vdW-DF2 predicts that rhombohedral SnTe2 in R-3m (at 2 GPa) has a volume per atom of 35.5 Å³ per atom.
HSE06 predicts that cubic Ni2InSn3 in Pn-3m (remark: doubtful: it includes the strain energy of another functional's geometry) has an E_f of -0.23 eV per atom.
r2SCAN predicts that trigonal CaScMn2Ge2 in P-3m1 has a volume per atom of 19.6 Å³ per atom.
SCAN+rVV10 predicts that tetragonal TmMn2Ge2 in I4/mmm has a calculated VBM–CBM gap of 0.00 eV.
r2SCAN predicts that MnFe in P6mm has an E_f of 0.20 eV per atom.
LDA gives rhombohedral As2S2Se in R-3m an effective mass of electrons of 0.17 m_e.
HSE06 gives monoclinic WO3 in P21/c (+1.5% biaxial strain in the (010) plane) a calculated VBM–CBM gap of 2.49 eV. Experiment gives unstrained WO3 (monoclinic, P21/c) a band gap of 2.61 eV (powder, UV-vis diffuse reflectance).
SevenNet-0 (machine-learned potential) gives monoclinic K3Rb3H4F2 in C2 a bulk modulus of 17 GPa.
PBEsol predicts that KScBi2O6 in R3 (R3 order with 38% unlike pairs) has an E_f of -1.77 eV per atom.
HISS predicts that orthorhombic Fe5Cd in Cmmm has a calculated VBM–CBM gap of 0.00 eV.
PET-MAD-S 1.6 (machine-learned potential) gives rhombohedral SrMg2Au2In2 in R-3m a lowest zone-centre optic mode frequency (negative when imaginary) of 33.06 cm^-1.
HSE06 predicts that tetragonal NaClF in I4/mmm (-0.8% biaxial strain in the (110) plane) has a volume per atom of 17.7 Å³ per atom.